{"compound": "intermetallic MgAg₂Al", "space_group": "Fm-3m, #225", "system": "with the lattice vectors of MgAg₂Cd", "method": "PBE", "mean distance to the closest neighbouring atom [Å]": 2.908, "avg. NN distance at the Al site (8 neighbors) [Å]": 2.908}
{"compound": "BST50", "space_group": "P4/mmm, #123", "system": "uniaxial strain ε = +1.5% along [001]", "method": "PBEsol", "calculated bandgap energy [eV]": 1.71, "experimental value": "Ba0.5Sr0.5TiO3 (alloy, Pm-3m): optical gap = 3.05 eV (film, spin-coated at 5500 rpm on Si, annealed at 850 C, Tauc plot from reflectance)"}
{"compound": "lanthanum yttrium scandium oxide LaYSc₂O₆", "space_group": "Cm, #8", "system": "uniaxial strain ε = +1.5% along [100]", "method": "r2SCAN", "electron effective mass m* [m₀]": 1.42}
{"compound": "L12 Fe3Ni", "space_group": "Pm-3m", "system": "-0.5% uniaxial strain along [001]", "method": "EAM (force field)", "strain-induced change in total energy [meV atom⁻¹]": 0.059, "uniaxial stress (tension positive) [GPa]": -0.347}
{"compound": "Ga₃PAs₂", "space_group": "P3m1, #156", "system": "+2.25% [1-100]/[0001] shear strain", "method": "PBEsol", "mean distance to the closest neighbouring atom [Å]": 2.395, "minimum first-shell distance around Ga [Å]": 2.355, "distance from Ga to its farthest first-shell neighbor [Å]": 2.450}
{"compound": "wurtzite BeSe", "space_group": "P63mc", "system": "+1.5% biaxial strain in the (0001) plane", "method": "HSE06@PBE", "calculated bandgap energy [eV]": 4.21, "experimental value": "unstrained BeSe (F-43m): band gap = 4.2 eV"}
{"compound": "hafnium zirconium niobium selenide HfZrNbSe₆", "system": "isolated sheet, under an in-plane biaxial strain of -0.75%", "method": "PBE", "remark": "doubtful", "DOS within ~0.2 eV of EF [states/eV per atom]": 0.483}
{"compound": "HfZrCN", "space_group": "R3m, #160", "method": "PBE", "atomic volume [Å^3/atom]": 12.4}
{"compound": "strontium lead molybdenum oxide Sr₂PbMoO₆", "space_group": "Fm-3m, #225", "system": "at 4.5 GPa", "method": "PBE", "remark": "doubtful: the gap is so narrow that the bands may be inverted", "direction-averaged hole mass mh (harmonic mean) [m₀]": 0.282}
{"compound": "KYHf2O6", "space_group": "Fm-3m", "method": "PBE", "remark": "without LO-TO splitting", "maximum zone-center phonon frequency (no LO-TO splitting) [cm^-1]": 867}
{"compound": "PZO", "space_group": "Pm-3m, #221", "system": "with the lattice vectors of PbTiO₃", "method": "PBEsol", "mean distance to the closest neighbouring atom [Å]": 2.123, "avg. NN distance at the Zr site (6 neighbors) [Å]": 1.961}
{"compound": "scandium yttrium aluminum oxide ScYAl₂O₆", "space_group": "R3, #146", "system": "with the lattice vectors of ScInAl₂O₆", "method": "PBEsol", "mean distance to the closest neighbouring atom [Å]": 1.925, "avg. NN distance at the Y site (6 neighbors) [Å]": 2.306}
{"compound": "nickel platinum fluoride NiPtF₆", "space_group": "R-3, #148", "system": "(0001)-plane biaxial strain: +1.5%", "method": "LDA", "lattice constant a [Å]": 4.839, "lattice constant c [Å]": 13.26, "mass per unit volume [g/cm^3]": 6.813, "mean distance to the closest neighbouring atom [Å]": 1.929, "minimum first-shell distance around Ni [Å]": 1.927, "distance from Ni to its farthest first-shell neighbor [Å]": 1.927, "experimental value": "unstrained NiPtF6 (LiSbF6 type, R-3): density = 6.35 g/cm³ (powder); unstrained NiPtF6 (R-3): a = 5.005 Å (X-ray diffraction)"}
{"compound": "ordered Mg₀.₅Cd₀.₅S", "space_group": "P4/mmm, #123", "method": "r2SCAN", "remark": "doubtful: it includes the strain energy of another functional's geometry", "formation energy [eV per atom]": -1.17}
{"compound": "niobium titanium chromium nitride Nb₂TiCrN₄", "space_group": "P2/m, #10", "method": "PET-OMat-S (machine-learned potential)", "Debye temperature derived from elastic moduli [K]": 580.4}
{"compound": "ordered CoGe₀.₂₅Si₀.₇₅", "space_group": "P2₁, #4", "system": "+4.5% [100]/[010] shear strain", "method": "PBEsol", "mean distance to the closest neighbouring atom [Å]": 2.297, "minimum first-shell distance around Ge [Å]": 2.313, "distance from Ge to its farthest first-shell neighbor [Å]": 2.829}
{"compound": "ordered Hg₀.₂Zn₀.₈S", "space_group": "R3m, #160", "system": "uniaxial strain ε = -0.5% along [1-100]", "method": "Stillinger-Weber (force field)", "strain-induced change in total energy [meV atom⁻¹]": 0.112, "uniaxial stress (tension positive) [GPa]": -0.335}
{"compound": "Sr3TiV2O9", "space_group": "P-3m1", "method": "r2SCAN", "magnetic moment per atom [μ_B/atom]": 0.13}
{"compound": "TiSi2C3", "space_group": "P3m1", "system": "+1% uniaxial strain along [0001]", "method": "PET-OMat-S (machine-learned potential)", "atomic volume [Å^3/atom]": 11.5}
{"compound": "Hf2Ti3C5", "space_group": "R-3m", "system": "-1% biaxial strain in the (0001) plane", "method": "PET-MAD-S 1.6 (machine-learned potential)", "atomic volume [Å^3/atom]": 11.0}
{"compound": "SnPbSeTe", "space_group": "P2₁/m, #11", "system": "(100)-plane biaxial strain: +2.4%", "method": "LDA", "remark": "doubtful", "strain-induced change in total energy [meV atom⁻¹]": 9.500}
{"compound": "rock-salt calcium sulfide", "space_group": "Fm-3m, #225", "system": "+4.5% [110]/[001] shear strain", "method": "PBE", "mean distance to the closest neighbouring atom [Å]": 2.859, "minimum first-shell distance around Ca [Å]": 2.859, "distance from Ca to its farthest first-shell neighbor [Å]": 2.859}
{"compound": "lithium indium oxide", "space_group": "R-3m, #166", "method": "mBJ", "remark": "doubtful", "direction-averaged hole mass mh (harmonic mean) [m₀]": 1.500}
{"compound": "Ag2PdSn", "space_group": "Pm", "method": "r2SCAN", "DOS within ~0.2 eV of EF [states/eV per atom]": 0.358}